First-principles data

Crystal  Symmetry  Theory  Result  lab value
ScZr2O5Br  Pmmn  G0W0@r2SCAN  minimum direct G0W0 band gap (r2SCAN starting point) 5.48 eV; energy difference between the lowest direct and fundamental quasiparticle gaps (G₀W₀, r²SCAN starting point) 0.21 eV  -
KLiAl2Sb2  #187  r2SCAN+rVV10  hole effective mass in the heaviest direction 1.05 m₀; separation ΔE between the top valence band and the next lower band at the hole band edge 1.10 eV; closest approach in energy of the next band to the lowest conduction band in the vicinity of the CBM 0.45 eV; smallest direct gap between the top two valence bands near the band edge 0.90 eV  -
ThPd5  #189  PBEsol with the coupling to phonons  electronic specific heat coefficient γ 5.46 mJ/(mol K²)  -
LiPbSeBr  #129  r²SCAN  conduction-band density of states effective mass 0.96 m₀; minimum directional electron effective mass 0.17 m₀; electron effective mass in the heaviest direction 2.05 m₀; energy of the next band above the CBM at the same k-point, relative to the CBM 0.03 eV; hole density-of-states effective mass 1.26 m₀; minimum eigenvalue of the hole effective-mass tensor 0.15 m₀  -
Cs2Ag3BH4  #143  r2SCAN+rVV10  V/N 22.1 Å³/atom  -
Cs4C29  #10  GGA-PBEsol  V/N 13.8 Å³/atom  -
KBrO3  R3m  HSE  V/N 17.9 Å³/atom  volume = 16.95 Å³/atom (diffraction)
orthorhombic SrSnO3  #62  r2SCAN+rVV10  density ρ 6.43 g/cc; signed distance to the hull of all other phases (positive above) -53 meV/atom; cohesive energy 5.36 eV atom⁻¹  density = 6.56 g/cm³ (orthorhombic, powder, X-ray density)
Bi2Te  #164  GGA-PBEsol  formation energy -0.13 eV atom⁻¹  -
CaMg4Ge3  #123  r²SCAN  V/N 21.9 Å³/atom  -
Re2O5  #65  phonons alone in PBEsol, at 300 K  electronic mean free path ℓ at T = 300 K 19.6 nm  -
Rb2CaCl4  #139  r2SCAN+rVV10  net magnetic moment μ 0.00 μB per atom  -
Ti2H  Pn-3m  r²SCAN  lowest principal value of ρe-ph at 300 K from the r2SCAN functional 40.16 micro-ohm cm  -
rock-salt BaSe  Fm-3m  r2SCAN+rVV10  net magnetic moment μ 0.00 μB per atom  -
Rb(AsF3)(BF4)  R3  r²SCAN  V/N 16.4 Å³/atom  -
K2PdSe2  #71  HSE  calculated bandgap energy 1.65 eV  -